First-principles data

* PbMgCs2Te4 (space group I-42m): LDA (remark: doubtful: the gap is so narrow that the bands may be inverted) effective mass of electrons 0.32 m_e
* CuMgKS2 (space group P2/c), at 1.5 GPa: PET-OMAD-S (machine-learned potential) cell volume per atom 21.6 Å³ per atom
* Ag3Sc2 (space group I4/mmm), at 5 GPa: PET-OMat-S (machine-learned potential) lowest zone-center optical phonon frequency (negative if imaginary) 95.09 cm-1
* In2O3 (space group Pbcn), +3% biaxial strain in the (010) plane: r2SCAN cell volume per atom 12.8 Å³ per atom [experimental value: unstrained In2O3 (R-3c): volume = 12.61 Å³/atom (diffraction)]
* NiPtS4 (space group P2/m): rVV10 bulk elastic modulus 56 GPa
* ZrScP2 (space group R-3m): MACE-MPA-0 (machine-learned potential) bulk elastic modulus 109 GPa
* Gd2O3 (space group C2/m), on the lattice of In2O3: PET-OMat-S (machine-learned potential) (remark: without LO-TO splitting) highest Γ-point phonon frequency 683 cm-1 [experimental value: unstrained Gd2O3 (Ia-3): highest zone-centre phonon = 569 cm⁻¹ (powder, Raman)]
* beta-MoO3 (space group P2_1/c): PET-OMat-S (machine-learned potential) highest Gamma-point phonon wavenumber of the calculated cell 940.2 cm-1
* IrNbW2 (space group P4_2/mmc): r2SCAN DOS within ~0.2 eV of EF 1.068 states/eV per atom
* PbSnAu2Ag2O4 (space group C2), -1% biaxial strain in the (001) plane: r2SCAN (remark: doubtful) mean clamped-ion dielectric constant 7.905, n∞ (orientational average) 2.812
* CoTaNb (space group Imma), on the lattice of NbTaV: HSE06 theoretical band gap 0.00 eV
* SnMgLi2S4 (space group P2/m), on the lattice of Li2MgSnSe4: PBEsol lowest zone-center optical phonon frequency (negative if imaginary) -71.60 cm-1